{"formula": "GaTaO4", "sg": "Pnc2", "xc": "DD-RSH-CAM", "theoretical largest eigenvalue gap in the neighborhood of the Fermi level [eV]": 6.370, "theoretical energy of the lowest unoccupied state relative to the highest occupied state [eV]": 6.370, "lab value": "GaTaO4 (P2/c): band gap 4.61 eV (powder, diffuse reflectance)"}
{"formula": "PbN3Br", "sg": "P21/m", "xc": "DFT-r2SCAN", "bulk modulus B [GPa]": 42}
{"formula": "Al2Cu4HfSr", "sg": "P-6m2, no. 187", "case": "neutral native Sr interstitial (Sr_i), 32-site supercell", "xc": "DFT-PBEsol", "average DOS within approximately ±0.4 eV of the Fermi level [states/eV per atom]": 0.435}
{"formula": "Rh2PdSi2", "sg": "P4/mbm", "case": "(101) surface, 10.3 Å film", "xc": "DFT-r2SCAN", "E_vac − EF [eV]": 4.7}